Calculated properties

Formula, Space group, Theory, Bulk modulus [GPa], experimental value
zinc-blende CdTe, F-43m, vdW-DF2, 29, bulk modulus = 42.4 GPa (zincblende)
magnesite (MgCO3), -, "LAK, Reuss's bound, as under hydrostatic pressure", 119, "bulk modulus = 117 GPa (magnesite, single crystal, high-pressure single-crystal XRD)"